Ti<sub>2</sub>SiGe (#47), neutral Si-site vacancy (V<sub>Si</sub>), 32-atom cell, chemical potentials of the pure elements by PBEsol -> ΔE<sub>f</sub> 2.10 eV
polar orthorhombic ZrO<sub>2</sub> (1 0 0) surface, 13.3 Å thick by PBE -> IP 7.19 eV
Al3GaTe2SeS, sheet by PBEsol -> E<sub>f</sub> -0.44 eV/atom
CoFe, (010)-oriented slab, thickness ≈ 10 Å, indexed as {110} in the underlying cubic cell, Mn substituted for the outermost Fe by PBEsol -> near-Fermi-level density of states (DOS, window half-width ≈ 0.2 eV) 0.968 states/eV per atom, degree of spin polarisation around E<sub>F</sub> -43.78 %, maximum site-projected spin moment 3.340 μB
luzonite-type InGa<sub>3</sub>As<sub>4</sub>, Si on the As site (Si<sub>As</sub>), 25% Si doping by r2SCAN -> a-axis length 5.761 angstrom, average of the 4 shortest interatomic distances from the doping site 2.455 angstrom, per-atom volume change ΔV/V<sub>0</sub> -0.937 %
cuprostibite (Cu<sub>2</sub>Sb), Ag on the Cu site (Ag<sub>Cu</sub>) (12-fold site), biaxial ε<sub>∥</sub> = -1.5% on (001), doping level 1/16 by PBE+D3(BJ) (remark: doubtful: it includes the strain energy of another functional's geometry) -> substitution energy 0.42 eV
ZrSnSe<sub>2</sub>Te<sub>2</sub> (#10), two-dimensional crystal, N = 2 layers by PBE+D3(BJ) -> average nearest-neighbour interatomic distance 2.780 angstrom, thickness t measured between outermost atomic centres 10.29 angstrom, avg. interlayer spacing 6.542 angstrom
InAuSb<sub>2</sub> (11-20) surface (#160), 4.5 Å thick by PBE -> E<sub>vac</sub> − E<sub>F</sub> 4.56 eV
Hf3Zr2N5 (R-3m), Sc substituting for Zr, 16.7% Sc by PBEsol -> near-Fermi-level density of states (DOS, window half-width ≈ 0.4 eV) 0.286 states/eV per atom
Ti<sub>3</sub>ZrCrN<sub>5</sub> (#8) by LAK -> degree of spin polarisation around E<sub>F</sub> 4.18 %, maximum site-projected spin moment 2.609 μB
Ca<sub>2</sub>Si<sub>2</sub>As<sub>3</sub>Br<sub>3</sub> (0 1 0) surface (#8), 8.2 Å thick by PBEsol -> average nearest-neighbour interatomic distance 2.475 angstrom, slab thickness between the outermost nuclei 9.186 angstrom, minimum nearest-neighbour distance 2.163 angstrom
delafossite CuRhO2 (R-3m) by PBEsol -> computed minimum direct band gap 0.896 eV
Hf<sub>2</sub>SSe<sub>3</sub> (#12), two-dimensional crystal, N = 3 layers by optB88-vdW -> IP 5.90 eV
WMoO6, sheet by PBE -> computed ε(lowest unoccupied) − ε(highest occupied) 0.051 eV
PtNiGe2 (Pmn21), (100) surface, 5.4 Å film by PBEsol -> surface formation energy 1.50 J/m2
IrCo<sub>2</sub> (1 0 0) surface (#71), 6.4 Å thick by PBEsol (remark: doubtful) -> average nearest-neighbour interatomic distance 2.411 angstrom, slab thickness between the outermost nuclei 4.990 angstrom, minimum nearest-neighbour distance 2.384 angstrom
Ta<sub>2</sub>NbGe<sub>6</sub> (0 0 1) surface (#21), 13.5 Å thick by PBEsol -> E<sub>vac</sub> − E<sub>F</sub> 4.42 eV
AuCuSn<sub>2</sub> (#164) by PBE -> bulk modulus K 76 GPa
MoSSe (#156), two-dimensional crystal, N = 4 layers by PBE+D3(BJ) (remark: doubtful: the gap is so narrow that the bands may be crossed or inverted) -> computed minimum direct band gap 0.449 eV
MgZnSe<sub>2</sub> (#156) by PBEsol -> low-frequency dielectric constant 8.8
Li2CdSiO4 (C2221) by revTPSS -> m<sub>e</sub>* 0.46 m₀
Sc<sub>2</sub>AsPO<sub>8</sub> (#119) by HSEsol (remark: doubtful: it includes the strain energy of another functional's geometry) -> mixing energy relative to ScPO<sub>4</sub> and ScAsO<sub>4</sub> in the I41/amd structure 5.460 meV/atom
W (Im-3m) by PBEsol -> a-axis length 3.153 angstrom, density 19.47 g/cm³, average nearest-neighbour interatomic distance 2.731 angstrom, minimum nearest-neighbour distance 2.731 angstrom; vs measured: a = 3.165 Å (powder, X-ray diffraction standard value), density = 19.3 g/cm³ (bcc, wire)
Nb<sub>2</sub>MoN<sub>3</sub> (#63) by r2SCAN+SOC -> near-Fermi-level density of states (DOS, window half-width ≈ 0.4 eV) 0.327 states/eV per atom